Within HSE, Fe<sub>2</sub>Sr<sub>3</sub>O<sub>5</sub> in Immm is found to have a volume of 14.5 Å³/atom.
InCuF<sub>6</sub> in R-3 was studied in r2SCAN+U, where its energy of formation equals -2.19 eV/atom.
Sc<sub>2</sub>SeS<sub>2</sub> in Fddd was studied in r²SCAN, where its net moment equals 0.00 μB/atom.
Within HSE, Nb<sub>2</sub>Cu<sub>3</sub>O<sub>8</sub> in P-1 is found to have a calculated least direct gap of 3.39 eV, a density of 5.55 g/cm³ and an energy above competing phases of -1 meV/atom. When Nb2Cu3O8 (P-1) is measured, the band gap is 2.5 eV (film, 145 nm, 295 K, UV-vis absorption edge).
Within r²SCAN, Bi<sub>2</sub>CaNa in P4/mmm is found to have an energy of formation of -0.65 eV/atom.
TaSiAs in P4/nmm (gap: HSE06, wavelength: 365, period: 100, width: 30, height: 200) was studied in r2SCAN, with independent particles, where its film's refractive index n at 365 nm equals 3.73 and its film's extinction coefficient k at 365 nm equals 3.03.
Mn3MoO6 in R-3 was studied in r2SCAN+U with independent particles and r2SCAN+U's gap, where its electronic permittivity by independent particles equals 7.93, its absorption coefficient at 589 nm equals 24.89 per μm and its limiting solar efficiency of a film 30 nm thick equals 13.2 %.
A (0001) slab of AlSc<sub>3</sub>N<sub>2</sub> in P6<sub>3</sub>/mmc was studied in GGA-PBEsol, where its surface energy equals 1.76 J/m2.
Within r²SCAN, a (10-2) slab of Pb<sub>2</sub>OSe in P2<sub>1</sub>/m is found to have a surface energy of 0.15 J/m2.
The (11-1) surface of Sc2V3O8 in C2 was studied in r²SCAN (remark: may be polar), where its surface energy equals 0.90 J/m2.
Within Boltzmann equation in PET-MAD, on a structure that the potential relaxed and DFT didn't, Sr<sub>2</sub>Na<sub>2</sub>Si<sub>5</sub>O<sub>13</sub> in P-1 (temperature: 300) is found to have a mean lattice thermal conductivity at 300 K by the Boltzmann equation in a learned potential of 1.35 W/(m K), a lattice thermal conductivity in its best direction at 300 K by the Boltzmann equation in a learned potential of 2.00 W/(m K), a lattice thermal conductivity in its worst direction at 300 K by the Boltzmann equation in a learned potential of 0.84 W/(m K), a ratio of the best direction's lattice thermal conductivity to the worst's at 300 K by the Boltzmann equation in a learned potential of 2.36, a mean lattice thermal conductivity with one isotope of each element at 300 K by the Boltzmann equation in a learned potential of 1.36 W/(m K) and a mean width of the phonons, as a share of their frequency, at 300 K by the Boltzmann equation in a learned potential of 3.60 %.
Within r2SCAN, for the best-conducting or the mean polarisation, Ti2SnN in P63/mmc (remark: above a zero of ε1 at 2.84 eV that is too damped to count) is found to have an energy of the lowest plasmon for the best-conducting or the mean polarisation of 15.48 eV.